First-principles data

- Na8Ti3SnO12 (C2): MACE-MPA-0 (machine-learned potential) average volume per atom 11.7 Å³/atom
- (1 0 0)-oriented wurtzite-derived magnesium germanium nitride surface, 8.2 Å film: HSE06@PBE calculated E_gap 2.61 eV [experiment: MgGeN2 (Pna21): band gap 4.28 eV (film, optical transmittance)]
- SnMg2SiN4 (No. 5), neutral magnesium on the silicon site (Mg_Si), 32-atom cell: DFT-PBEsol (remark: doubtful) calculated largest energy gap near the Fermi level 1.810 eV
- 2H-niobium disulfide, sheet, 3 layers: PBE+D3(BJ) average nearest-neighbor distance 2.467 Å, thickness t measured between outermost atomic centres 15.11 Å, mean interlayer distance 5.987 Å
- CdSnO3 (cadmium metastannate) (No. 12): HSE06@PBE calculated largest energy gap near the Fermi level 2.239 eV, calculated E_LUMO − E_HOMO 2.239 eV [experiment: CdSnO3 (Pnma): band gap 3.0 eV (powder)]
- PtSeS (P21/c): DFT-r2SCAN (remark: doubtful: it includes the strain energy of another functional's geometry) formation energy per atom -0.35 eV per atom
- (11-20)-oriented CrTiC2 surface (No. 166), 5.9 Å film: RPBE (remark: doubtful) density of states N(E) averaged over approximately EF ± 0.2 eV 0.578 states/eV per atom
- TiZrTe4 (No. 10), titanium-site aluminum (Al_Ti), 1 in 4: DFT-PBE (remark: doubtful: it includes the strain energy of another functional's geometry) substitution energy 1.51 eV
- Os2Si3 (osmium sesquisilicide) (No. 60), silicon-site germanium (Ge_Si) (9-fold site), 1 in 24: DFT-PBEsol cell parameter a 11.15 Å, b-axis lattice constant 8.989 Å, c-axis lattice parameter 5.590 Å, average distance from the impurity site to the 9 nearest atoms 2.665 Å, volume change per atom 0.379 %
- MoTaS2Te2 (No. 156): r²SCAN+rVV10 (remark: doubtful) density of states N(E) averaged over approximately EF ± 0.4 eV 0.422 states/eV per atom
- (10-10)-oriented Cd6Te5Se surface (No. 157), 13.9 Å film: DFT-PBEsol electron affinity (EA) 4.22 eV
- Sn3GeO8 (No. 71), tin-site gallium (Ga_Sn) (site 1 of 2), 1 in 6: DFT (LDA) calculated largest energy gap near the Fermi level 1.115 eV, calculated E_LUMO − E_HOMO 0.000 eV
- skippenite (Bi2Se2Te) (No. 166), sheet, 2 layers: PBE0@PBE valence band maximum below the vacuum level 6.09 eV
- LiH (Fm-3m), (001) surface, 10.1 Å film: PBE0@PBE valence band maximum below the vacuum level 5.08 eV
- InScN2 (No. 25), neutral indium on the scandium site (In_Sc) (site 3 of 3), 24-atom cell: DFT-HSE06 calculated largest energy gap near the Fermi level 2.450 eV, calculated E_LUMO − E_HOMO 2.450 eV
- GeSb2S2Te2 (No. 160), neutral germanium vacancy (V_Ge), 28-atom cell, from the pure elements: vdW-DF (remark: doubtful: it includes the strain energy of another functional's geometry) defect formation enthalpy ΔHf 1.10 eV
- Mo2CuNiAl8 (P4/mmm), neutral Cu-on-Mo antisite (next to 8 Al and 2 Cu), 24-atom cell, from the pure elements: DFT-PBEsol defect formation enthalpy ΔHf 1.93 eV
- GaTlSeTe (No. 160): PET-MAD-S 1.6 (machine-learned potential) (remark: doubtful: it includes the strain energy of another functional's geometry) formation energy per atom -0.32 eV per atom
- AgBiS2 (silver bismuth sulfide) (No. 166), (11-20) surface, 6.1 Å film: DFT (LDA) work function Φ 4.74 eV
- MgTe (magnesium telluride), (001) film, about 12 Å thick, with S for the outermost Te: r²SCAN+SOC valence band maximum below the vacuum level 4.65 eV
- GaIn2As3 (No. 156), neutral gallium vacancy (V_Ga), 24-atom cell, from the pure elements: PET-MAD-S 1.6 (machine-learned potential) defect formation enthalpy ΔHf 3.70 eV
- MgPb3Se4 (R-3m), neutral Pb interstitial, 32-atom cell: DFT-PBE calculated E_LUMO − E_HOMO 0.104 eV
- 2H-SiC (P63mc), (10-10) surface, 10.7 Å film, hydrogen-capped: HSE06@PBE valence band maximum below the vacuum level 5.55 eV
- (0 0 1)-oriented δ-titanium nitride surface, 6.3 Å film: SevenNet-0 (machine-learned potential) surface energy 1.42 J m⁻²